Calculated properties

DFT (PBEsol) predicts that BaAgN in C2/c has a volume per atom of 22 Å3/atom.

HSE06 hybrid DFT predicts that Ca4Bi2O in I4/mmm, no. 139 ((100) biaxial strain, ε = +4.5%) has a volume per atom of 28 Å3/atom.

RS-DDH gives Cs2Hg2Br2I3Cl in Pm (+1.6% uniaxial strain along [001]) (remark: doubtful: the cell may not be fully relaxed) a calculated band-gap energy of 4.1 eV.

GW (G0W0@HSE06) predicts that La2Bi2O4I3Br in I4mm, no. 107 has a calculated band-gap energy of 3.3 eV.

r2SCAN meta-GGA gives TiTaFeCo in F-43m, no. 216 ((001) biaxial strain, ε = -3%) a net spin moment of 0.5 μB per atom.

DFT (PBEsol) gives TaV3Pd4 in Fmm2 a volume per atom of 14 Å3/atom.

GFN1-xTB (tight binding) gives Ti2SnPtS8 in P3m1 (-1.6% biaxial strain in the (0001) plane) (remark: doubtful: it relaxed to a cell whose proportions differ from the given one's by over 8%) a volume per atom of 17 Å3/atom.

MACE-MPA-0 (machine-learned potential) predicts that Ru2NiCuAl2 in P4mm (-1% uniaxial strain along [100]) has an energy difference ΔE with respect to the unstrained lattice of 0.663 meV atom⁻¹ and a stress along the uniaxial loading direction (positive for tension) of -1.649 GPa.

HSE06 hybrid DFT gives MgCdTe2 in P-4m2 a calculated band-gap energy of 2.3 eV.

r2SCAN+D3(BJ) predicts that In4Bi2Se9 in P-1, no. 2 (remark: doubtful) has a hole conductivity effective mass (directional harmonic mean) of 0.503 mₑ.

HSE06 hybrid DFT predicts that In6TaVO8 in Pmm2, no. 25 ((001) biaxial strain, ε = -0.8%) has a first-shell Ta bond distance (max.) of 1.866 Å and an ε⊥ (normal to the (001) plane) of 1.171 %.

DFT (PBEsol) predicts that Al4Ti3O12 in R-3, no. 148 has a hole conductivity effective mass (directional harmonic mean) of 1.045 mₑ.

DFT (PBEsol) gives FeBi2PbO6 in R3, no. 146 (42% unlike-species pairs, R3 ordering) a DOS near EF (about ±0.4 eV) of 0.342 states/eV per atom, a spin polarisation of the electronic states near the Fermi level of -90.39 % and a maximum local spin moment of 1.633 Bohr magnetons.

r2SCAN meta-GGA predicts that Ti4RuPt in P4/mmm, no. 123 has a volume per atom of 16 Å3/atom.

r2SCAN+rVV10 predicts that strontium subnitride (Sr2N) in R-3m, no. 166 has a DOS near EF (about ±0.2 eV) of 0.300 states/eV per atom and an average band velocity magnitude at EF of 4.974 10⁵ m/s.

PET-OMat-S (machine-learned potential) gives Ta3W2Ru3 in Imm2, no. 44 a bulk elastic modulus of 246 GPa.

DFT (PBEsol) gives Ruddlesden–Popper Sr4Ti3O10 a volume per atom of 12 Å3/atom.

MACE-MPA-0 (machine-learned potential) predicts that Ba4Sr6PdAu in Pmmm has a min. optical phonon freq. at Γ (imag. as negative) of 14.79 cm^-1.

PBEsol+DMFT gives Fe5Sn7 in I4mm a largest lasting magnetic moment of any d shell in the paramagnetic regime of 1.677 Bohr magnetons, a max. instantaneous d moment of 2.252 Bohr magnetons and a QP mass enhancement of 3.578.

PET-OMat-S+D3(BJ) (machine-learned potential) gives C3H9In in P42/n, no. 86 a volume per atom of 10 Å3/atom. When C3H9In (P42/n) is measured, the volume is 10.27 Å³/atom (100 K, diffraction).

DFT (PBEsol) gives ZrIrCuAl in P-43m, no. 215 a ΔHf of -0.6 eV atom⁻¹.

PET-OMAD-S (machine-learned potential) gives V4CuNi3 in Fmm2 (-1.5% biaxial strain in the (001) plane) an energy difference ΔE with respect to the unstrained lattice of 5.469 meV atom⁻¹ and a mean in-plane normal stress in the tension-positive convention of -5.087 GPa.

HSE06 hybrid DFT predicts that Rb2NiBr5 in I4mm, no. 107 has a net spin moment of 0.1 μB per atom.

DFT-LDA predicts that ordered NiSi0.25Ge0.75 in Pm, no. 6 ((010) biaxial strain, ε = +3%) (remark: doubtful) has an energy difference ΔE with respect to the unstrained lattice of 10.17 meV atom⁻¹.